## ZnNa2GeO4 [C2/m], gallium atom occupying a zinc lattice site, 1 of 4 replaced
DFT-PBE results
calculated widest band gap in the vicinity of the Fermi level: 1.603 eV
calculated energy gap between occupied and unoccupied states: 0.000 eV

## 3R-molybdenum disulfide
PBE+D3(BJ) results
calculated widest band gap in the vicinity of the Fermi level: 0.798 eV
calculated energy gap between occupied and unoccupied states: 0.798 eV

## PbCdTe2 [R3m]
optB86b-vdW results
calculated widest band gap in the vicinity of the Fermi level: 0.681 eV
calculated energy gap between occupied and unoccupied states: 0.681 eV

## GaInSSe, 2D sheet
DFT (LDA) results
calculated widest band gap in the vicinity of the Fermi level: 1.230 eV
calculated energy gap between occupied and unoccupied states: 1.230 eV

## InP [I-4m2], under +2% of biaxial strain in the (001) plane
PBE+D3 results
calculated widest band gap in the vicinity of the Fermi level: 0.431 eV
calculated energy gap between occupied and unoccupied states: 0.431 eV
expt.: unstrained InP (cubic (-43m), F-43m): band gap 1.35 eV

## ordered Ga0.5Al0.5N [P3m1], neutral vacancy on the aluminum sublattice, cell size N_atoms = 36
PBE+D4 results
calculated widest band gap in the vicinity of the Fermi level: 2.017 eV
calculated energy gap between occupied and unoccupied states: 0.318 eV

## Ge7SeTe6 [R3], neutral germanium on the tellurium site (site 1 of 2), cell size N_atoms = 28
DFT-r2SCAN results
calculated widest band gap in the vicinity of the Fermi level: 0.415 eV
calculated energy gap between occupied and unoccupied states: 0.000 eV

## lanthanum yttrium oxide [R32], strontium atom occupying an yttrium lattice site, 1 of 6 replaced
vdW-DF-C09 results
remark: doubtful: the moment doesn't fit the electron count, so bands are partly filled on this k-mesh
calculated widest band gap in the vicinity of the Fermi level: 3.852 eV
calculated energy gap between occupied and unoccupied states: 0.000 eV

## ordered AlP0.2As0.8 [Cm], tin atom occupying an aluminum lattice site (site 1 of 5), 1 of 15 replaced
PBE+D3(BJ) results
calculated widest band gap in the vicinity of the Fermi level: 1.357 eV
calculated energy gap between occupied and unoccupied states: 0.000 eV

## FeSi-type ruthenium monosilicide
HSEsol results
remark: doubtful: the step to a band edge, which was taken from another method's bands, may not hold here
calculated widest band gap in the vicinity of the Fermi level: 0.973 eV
calculated energy gap between occupied and unoccupied states: 0.973 eV
expt.: band gap 0.26 eV (electrical transport)

## SnSi4C5 [P3m1], Ga substituting for Si (site 1 of 4), 1 in 16
DFT-PBEsol results
calculated widest band gap in the vicinity of the Fermi level: 1.209 eV
calculated energy gap between occupied and unoccupied states: 0.000 eV

## PbGe2SiO8 [C2], nitrogen atom occupying an oxygen lattice site (site 4 of 4), with 12.5% nitrogen
HSE06@PBE results
remark: doubtful
calculated widest band gap in the vicinity of the Fermi level: 2.737 eV